Simulation summary

β-MoSi2 [P6222], +2.4% biaxial strain in the (0001) plane by PBEsol => mean atomic volume 13.7 Å³ per atom; vs experiment: unstrained MoSi2 (I4/mmm): volume = 13.42 Å³/atom (diffraction)
Ta3Ru8Al [R3m] by SevenNet-0 (machine-learned potential) => mean atomic volume 15.5 Å³ per atom
InSc3N4 [#47] by PBEsol => mean atomic volume 11.6 Å³ per atom
Ru2NbTi [#123] by PBEsol => mean atomic volume 14.7 Å³ per atom
InBP2 [P-4m2] by PET-MAD-S 1.6 (machine-learned potential) => mean atomic volume 17.8 Å³ per atom
GeSb2Te4 [#119], external pressure of 3 GPa by PET-OMAD-S (machine-learned potential) => mean atomic volume 28.8 Å³ per atom
Mg2Na4CS2 [#123] by r2SCAN => mean atomic volume 20.3 Å³ per atom
chalcopyrite MgSiN2 by PBEsol => mean atomic volume 10.8 Å³ per atom
TaTiN2 [#123], biaxial ε∥ = +2%, (001) plane by AM05 => mean atomic volume 10.2 Å³ per atom
Ni3Ir3Mn2 [#99] by PBEsol => mean atomic volume 12.2 Å³ per atom
rutile IrO2, -1% uniaxial strain parallel to [001] by MACE-MPA-0 (machine-learned potential) => mean atomic volume 11.1 Å³ per atom; vs experiment: unstrained IrO2 (P42/mnm): volume = 10.68 Å³/atom (diffraction)
Al3In3N5P [#156] by PBEsol => mean atomic volume 14.4 Å³ per atom
SnSi5 [#156] by r2SCAN => mean atomic volume 22.3 Å³ per atom
LaLuAl2O6 [I-42m] by PBE => mean atomic volume 10.5 Å³ per atom
Sb2O3 [#164] by PBEsol => mean atomic volume 13.9 Å³ per atom; vs experiment: Sb2O3 (Fd-3m): volume = 17.34 Å³/atom (diffraction)
Ga4PAs2Sb [#25] by PET-OMat-S (machine-learned potential) => mean atomic volume 24.5 Å³ per atom
Al4NP2Sb [#115] by PBE => mean atomic volume 19.4 Å³ per atom
WNbSe3Te [#156], biaxial ε∥ = -1.5%, (0001) plane by r²SCAN+rVV10 => mean atomic volume 22.1 Å³ per atom
Cd2AsBr [P3m1] by PBEsol => mean atomic volume 30.5 Å³ per atom
simple cubic Sb by LAK => mean atomic volume 31.7 Å³ per atom; vs experiment: volume = 31.55 Å³/atom (diffraction)
Li3Co4O4F3 [I4/mmm], +2% biaxial strain in the (001) plane by PET-OMat-S (machine-learned potential) => mean atomic volume 9.6 Å³ per atom
WReS4 [#6] by PBE+D3(BJ) => mean atomic volume 17.2 Å³ per atom
InTe [#160] by PBE+D3(BJ) => mean atomic volume 35.2 Å³ per atom; vs experiment: InTe (Fm-3m): volume = 29.22 Å³/atom (diffraction)
Ti3ZrN4 [#74] by PET-OMAD-S (machine-learned potential) => mean atomic volume 10.0 Å³ per atom